Computed values

DFT (LDA) gives the point defect P_Se (site 2 of 4) in SSeZn₂ (#6) (1 out of 8) (remark: doubtful: it includes the strain energy of another functional's geometry) a substitution energy E_sub of 1.83 eV.
When Na2Fe2OSe2 (I4/mmm) is measured, a = 4.107, c = 14.641 Å (300 K, powder X-ray diffraction). DFT-PBEsol gives Na2Fe2OSe2 (I4/mmm) a lattice parameter a of 4.004 Å and a lattice parameter c of 14.69 Å.
DFT-HSE06 predicts that Cu₂Ga₂MgSr (#12) has a density of electronic states g(E) within roughly 0.4 eV on either side of the Fermi level of 0.324 states/eV per atom.
DFT-PBEsol predicts that the point defect Mo_Ta⁰ (site 2 of 8) in Mo₅Ta₁₁ (#6) (32-atom host supercell, Ta-rich regime) has a defect formation energy of -0.12 eV.
DFT-r2SCAN predicts that the point defect V_S⁰ (site 3 of 4) in Mg₂Pb₅S₇ (#12) (42-atom cell, chemical potentials of the pure elements) has a defect formation energy of 2.21 eV.
DFT-r2SCAN gives a neutral Pd vacancy (next to 1 Ge and 5 Si) in Pd3Ni3GeSi5 (P4mm) (48-atom cell) a mean outward relaxation of the nearest neighbours around the defect of -0.122 Å and a largest displacement magnitude among host-lattice atoms of 0.196 Å.
DFT-r2SCAN predicts that the point defect Ga_Cu (site 2 of 2) in enargite-type Cu₃S₄Sb (1 out of 12) (remark: doubtful: the average over energy may be far from the value at the Fermi level itself, and can even change the other way) has a density of electronic states g(E) within roughly 0.4 eV on either side of the Fermi level of 0.318 states/eV per atom.
DFT-r2SCAN gives the point defect Pt_Cu in AsCu₃S₄ (#215) (1 out of 12) a density of electronic states g(E) within roughly 0.4 eV on either side of the Fermi level of 0.335 states/eV per atom.
HSE06+D3(BJ) predicts that the point defect Bi_Sb (site 1 of 2) in F₅GeSb (#1) (1 out of 4) has a computed largest spacing between adjacent energy levels near the Fermi level of 5.496 eV and a computed E_LUMO − E_HOMO of 5.496 eV.
DFT-PBEsol predicts that the point defect Sn_Si⁰ (site 5 of 5) in C₂Ge₄Si₅Sn (#1) (24-atom cell, chemical potentials of the pure elements) (remark: doubtful: the cells may differ in a second way, such as a distortion that only some of them made, so their differences needn't come from the stated change) has a defect formation energy of 0.50 eV.
DFT-HSE06 predicts that Au2Ag7 (P-31m) has an atomic volume of 17.6 Å^3/atom.
PET-OMAD-S (machine-learned potential) predicts that ScZr2NbC4 (Imma) has a formation energy of -0.77 eV per atom.
DFT-PBEsol predicts that a (110)-oriented AgPt₄ surface (#12) (thickness t = 7.8 Å) has a work function φ of 5.36 eV.
DFT (LDA) gives Ge substituting for Ga (4-fold site) in Ca2AgGa3Al4 (C222) (1 in 9) (remark: doubtful: it includes the strain energy of another functional's geometry) a substitution energy E_sub of 0.20 eV.
DFT-r2SCAN gives the point defect Sb_Te (site 3 of 4) in CdHg₅S₂Te₄ (#156) (1 out of 12) a lattice parameter a of 4.481 Å, a lattice parameter c of 22.15 Å, an average nearest-neighbor distance at the 4-coordinate dopant site of 2.726 Å and a change in average atomic volume of -0.437 %.
HISS predicts that a (110)-oriented Mn₂O₈SnSr₂ surface (#12) (thickness t = 10.4 Å) has an ionization potential (IP) of 6.64 eV.
DFT-r2SCAN predicts that the point defect V_Cr⁰ in CCrTi (#160) (supercell size: 36 atoms) has a mean outward relaxation of the nearest neighbours around the defect of -0.042 Å and a largest displacement magnitude among host-lattice atoms of 0.282 Å.
DFT-HSE06 predicts that Ga₂MgY₆Zn₃ (#8) has a computed E_gap of 0.00 eV.
optPBE-vdW predicts that Ag₂S₃SnTeZn (#1) has a computed E_LUMO − E_HOMO of 0.000 eV.
DFT-r2SCAN gives a (100)-oriented As₄BeGe₂Zn surface (#82) (thickness t = 11.0 Å) a surface energy per unit area of 1.07 J/m^2.
DFT-PBEsol predicts that As₃CsZn₄ (#123) has a density of electronic states g(E) within roughly 0.4 eV on either side of the Fermi level of 0.082 states/eV per atom.
DFT-PBEsol gives the point defect W_Ti in AlGe₂LaTi (#119) (1 out of 5) a density of electronic states g(E) within roughly 0.4 eV on either side of the Fermi level of 0.740 states/eV per atom.
BEEF-vdW gives the point defect V_B⁰ in B₄Co₃Fe₄Ni (#38) (supercell size: 36 atoms) a density of electronic states g(E) within roughly 0.4 eV on either side of the Fermi level of 0.869 states/eV per atom, a spin polarization around the Fermi energy of -40.36 %, a total magnetization of the cell of 35.15 μ_B and a maximum local spin moment of 2.292 μ_B.
MACE-MPA-0 (machine-learned potential) gives Au₂Cu₃Ni₄ (#12) an atomic volume of 12.9 Å^3/atom.
M06-SX gives a neutral O vacancy (next to 1 Hf and 2 Ti) in Hf2TiGeO8 (P2/m) (24-atom cell) a computed largest spacing between adjacent energy levels near the Fermi level of 2.869 eV, a computed E_LUMO − E_HOMO of 0.926 eV, a total magnetization of the cell of 2 μ_B and a maximum local spin moment of 0.625 μ_B.
DFT-PBEsol gives CuGa₃Pd₄Sr₂ (#115) a bulk modulus K of 88 GPa.
DFT (LDA) gives a (110)-oriented PdPt₄Zn₅ surface (#123) (thickness t = 8.0 Å) (remark: doubtful) a density of electronic states g(E) within roughly 0.2 eV on either side of the Fermi level of 0.416 states/eV per atom.
MACE-MPA-0 (machine-learned potential) predicts that Mo2AlC (R3m) has a formation energy of -0.19 eV per atom.
DFT-PBEsol gives the point defect Co_Ni (5-fold site) in Ge₃Ni₂Sc (#69) (1 out of 8) (remark: doubtful: it relaxed to a cell whose proportions differ from the given one's by over 8%) a substitution energy E_sub of 0.21 eV.
OFR2 gives Nb substituting for Ge in β-MoGe2 (I4/mmm) (1 in 18) (remark: doubtful: it includes the strain energy of another functional's geometry) a substitution energy E_sub of 1.18 eV.
DFT-HSE06 gives the point defect Ge_Si (3-fold site) in Hf₃Ni₂Si₄ (#12) (1 out of 12) a substitution energy E_sub of 0.57 eV.
DFT-PBEsol predicts that C₃Ge₃Si₄ (#8) has a density of electronic states g(E) within roughly 0.4 eV on either side of the Fermi level of 0.161 states/eV per atom.